Compound; Space group; System; Method; Remark; Result; experiment
rhombohedral N4 Th3; R3̄m, No. 166; -; HSE06, corrected for spin-orbit coupling; -; computed min. direct gap 2.72 eV; -
hexagonal Sc5 Sn3; P6₃/mcm, No. 193; -; rev-vdW-DF2; -; "lattice parameter a 8.391 Å; c-axis length 6.046 Å"; a = 8.35, c = 6.055 Å (diffraction)
CoP₃ skutterudite; -; -; PBE; -; average volume per atom 14.4 Å³ per atom; volume 14.33 Å³/atom (diffraction)
PrRu4P12; Im-3; -; PBE; -; "rigidity modulus μ of the isotropic aggregate 100 GPa; E_iso 250 GPa; ν (polycrystalline) 0.245; stiffness matrix element C11 294 GPa; stiffness matrix element C12 98.7 GPa; stiffness matrix element C13 98.7 GPa"; -
orthoferrite TbFeO₃; -; -; PBE0; -; total (electronic + ionic) dielectric constant 25.6; static permittivity 22.6 (orthorhombic perovskite, single crystal, along b, 300 K, infrared reflectivity fit)
tetragonal Br6 Te1 Tl2; P4/mnc, No. 128; -; HSE06+D3; D3 may have made this false; computed min. direct gap 2.85 eV; optical gap 2.06 eV (optical)
Li2B4O7; I41cd; -; HSEsol; -; "rigidity modulus μ of the isotropic aggregate 45.2 GPa; E_iso 98.2 GPa; ν (polycrystalline) 0.0869; stiffness matrix element C11 131 GPa; stiffness matrix element C12 0.0 GPa; stiffness matrix element C13 23.1 GPa"; C11 135 GPa (tetragonal (4mm), single crystal), C12 1.5 GPa (tetragonal), C13 31.9 GPa
demicheleite-(Br) (BiSBr); -; at the r2SCAN+rVV10 geometry; PBEsol-1/2; -; computed min. direct gap 3.15 eV; BiSBr (Pnma): smallest direct gap 1.97 eV (nanostructure, diffuse reflectance)
CaFe4Sb12; Im-3; -; PBE+D3; -; m_spin(Fe) 0.56 Bohr magnetons; -
Zn2PN3; Cmc21; -; AM05; -; "lattice parameter a 9.299 Å; unit cell dimension b 5.433 Å; c-axis length 4.938 Å"; a = 9.378, b = 5.477, c = 4.924 Å (powder X-ray diffraction, on the paper's own axes)
PtSe2; P-3m1; -; revPBE+D3; -; average volume per atom 19.1 Å³ per atom; volume 20.18 Å³/atom (diffraction)
rock-salt NaF; Fm3̄m, No. 225; -; r2SCAN+D4; without LO-TO splitting; top zone-centre optical mode 265 1/cm; highest zone-centre phonon 250.5 cm⁻¹
zincochromite (ZnCr₂O₄); -; -; r2SCAN; -; binding energy per atom relative to free atoms 5.11 eV per atom; -
rutile MgF2; P42/mnm; on the r2SCAN structure; r2SCAN with independent particles and G0W0's gap, at 589 nm; -; "optical refractive index 1.33; birefringence 0.0109"; refractive index 1.384 (middle of the visible), size of the birefringence 0.012 (single crystal, green light, optically positive)
monoclinic Co1 P1 S3; C2/m, No. 12; -; vdW-DF2; -; average volume per atom 20.0 Å³ per atom; -
orthorhombic Ba2 Hg1 S5; Pnma, No. 62; at the r2SCAN+rVV10 geometry; G0W0@PBE; -; computed min. direct gap 3.03 eV; -